Simulation summary

crystal; symmetry; case; method; remark; result; measured
Pb2BaF5I; P4/nmm; Bi at the Pb position (Bi_Pb) (4-fold site), 1 out of 8; DFT (PBEsol); -; "net spin moment of the cell 0.926 μB; largest spin moment on one atom 0.162 μB"; -
Al2Pd5Y; I4/mmm; (100) surface, thickness t = 8.2 Å; HSE06 hybrid DFT; -; calculated band gap 0.00 eV; -
SnZrS4; C2/m; neutral S vacancy defect (Vac_S) (next to 2 Sn and 1 Zr), supercell size: 36 atoms, reference: pure elements; rVV10; -; formation energy 2.23 eV; -
InRuZr6; R-3; neutral In vacancy defect (Vac_In), supercell size: 32 atoms, reference: pure elements; optB88-vdW; doubtful: it includes the strain energy of another functional's geometry; formation energy 3.17 eV; -
GaSb-I; -; C at the Ga position (C_Ga), 1 out of 16; r2SCAN meta-GGA; -; substitution energy 4.32 eV; -
V3Te; Pm-3n; I at the Te position (I_Te), 1 out of 8; r2SCAN+SOC; -; density of states within about 0.4 eV of the Fermi level 0.631 states/eV per atom; -
PtPdSb2; P-3m1; (10-10) surface, thickness t = 10.7 Å; r2SCAN+SOC; doubtful: it includes the strain energy of another functional's geometry; surface energy 0.70 J/m2; -
AlGa2N3; Cc; -; DFT (PBEsol); -; "calculated widest gap near the Fermi level 2.598 eV; calculated gap between filled and empty levels 2.598 eV"; AlGa2N3 (alloy, P63mc): band gap 4.09 eV (film, photoluminescence peak)